Computed values

At the PBE level, Ti₂Ga (P6₃/mmc, No. 194) (-1% axial strain in the [11-20] direction) shows a calculated electronic band gap of 0.00 eV. According to PBEsol, ordered Hf₀.₂₅Zr₀.₇₅O₂ (P-4m2, No. 115) has a calculated electronic band gap of 4.10 eV. At the HSE06 level, Hf₂Sn₂S₇Se (Cm, No. 8) (+2% axial strain in the [001] direction) shows a calculated electronic band gap of 0.86 eV. At the PBEsol level, TaNb3Mo2 (P-3m1) (+2.25% shear strain between [0001] and [1-100]) shows a calculated electronic band gap of 0.00 eV. At the r2SCAN level, AgFeOS (R3m, No. 160) shows a calculated electronic band gap of 0.00 eV. At the PBEsol level, a sheet of W2ReMoO8 (+1.5% biaxial strain in its plane) shows a calculated electronic band gap of 0.00 eV. At the GW (G0W0 from PBE) level, ordered Mg₀.₅Zn₀.₅O (P3m1, No. 156) shows a calculated electronic band gap of 3.52 eV. Experimentally, Mg0.5Zn0.5O (alloy) has a band gap of 4.5 eV (film, metastable solid solution). At the WC level, KScHf2O6 (Pmm2) shows a calculated electronic band gap of 3.58 eV. At the r2SCAN level, GeCSi6 (Pm) (-3% biaxial strain in the (001) plane) shows a calculated electronic band gap of 0.00 eV. At the HSE06@PBE level, GeSi4C5 (Cm) shows a calculated electronic band gap of 2.33 eV. According to HSE06@PBE, zinc monosulfide (P6₃mc, No. 186) (using the ZnSe cell parameters) has a calculated electronic band gap of 2.44 eV. Experiment gives unstrained ZnS (β, F-43m) a band gap of 3.6 eV (0 K). At the HSE06 level, Zn3GeO4 (R3m) shows a calculated electronic band gap of 1.34 eV. According to HSE06@PBE, ordered W₀.₅Mo₀.₅O₃ (P4mm, No. 99) (+2% equibiaxial strain in (001), other strain components zero) has a calculated electronic band gap of 1.76 eV. At the PBEsol level, LiBiCr₄O₈ (I-4m2, No. 119) (+3.6% axial strain in the [100] direction) shows a calculated electronic band gap of 0.85 eV. According to PBEsol, WMo3N4 (P-3m1) (-0.75% uniaxial strain along [0001]) has a calculated electronic band gap of 0.00 eV. At the PBE level, TiVI6 (P-31m) (+0.5% uniaxial strain along [0001]) shows a calculated electronic band gap of 0.00 eV. At the LDA level, YNbSe2Te2 (P-6m2) shows a calculated electronic band gap of 0.00 eV. According to PBEsol, Pb₂HfTiO₆ (P4/mmm, No. 123) (external pressure of 3 GPa) has a calculated electronic band gap of 1.61 eV. According to HSE06@PBE, a two-dimensional crystal of WMo₂S₆ (under an in-plane biaxial strain of +1.6%) has a calculated electronic band gap of 2.14 eV. At the r2SCAN level, diamond-structure elemental lead (Fd-3m, No. 227) shows a calculated electronic band gap of 0.00 eV. When Pb (phase not stated) is measured, the band gap is 0 eV (a metal, no gap). According to r2SCAN+rVV10, WGeC₂ (P3m1, No. 156) (using the WSiC₂ cell parameters) has a calculated electronic band gap of 0.00 eV. At the r2SCANh level, ZrTeO4 (Cmmm) shows a calculated electronic band gap of 2.04 eV. At the HSE06@PBE level, lead metaantimonate (P-31m, No. 162) shows a calculated electronic band gap of 3.12 eV. As measured, it has a band gap of 3.54 eV (powder, UV-vis diffuse reflectance). At the GW (G0W0 from PBE) level, ordered Cd₀.₅Zn₀.₅F₂ (Cmmm, No. 65) (-2% axial strain in the [100] direction) shows a calculated electronic band gap of 6.02 eV. At the LDA level, CsNa₂CuSe₂ (P4mm, No. 99) (using the CsNa₂CuTe₂ cell parameters) shows a calculated electronic band gap of 0.45 eV. According to PBE, MnAu₂ (I4/mmm, No. 139) (biaxially strained by +1.5% in the (001) plane) has a calculated electronic band gap of 0.00 eV. According to HSE06@PBE, Pb₂MoWO₈ (I-4, No. 82) (-3% strain along the [110] axis, no transverse cell relaxation) has a calculated electronic band gap of 3.79 eV. At the PBEsol level, V2SnSiO8 (Imm2) (on the lattice of SnSiGe2O8) shows a calculated electronic band gap of 0.00 eV. According to r2SCAN, a two-dimensional crystal of ordered W₀.₅Mo₀.₅S₂ has a calculated electronic band gap of 1.76 eV. According to LDA, Ti₃VO₈ (P-4m2, No. 115) (+3% strain along the [001] axis, no transverse cell relaxation) has a calculated electronic band gap of 0.00 eV. At the PBE level, FeAs2 (Pnnm) shows a calculated electronic band gap of 0.28 eV. In experiments on it, the band gap is 0.2 eV (marcasite, single crystal, electrical resistivity). At the LDA level, CdZn₅O₆ (Cm, No. 8) shows a calculated electronic band gap of 0.57 eV.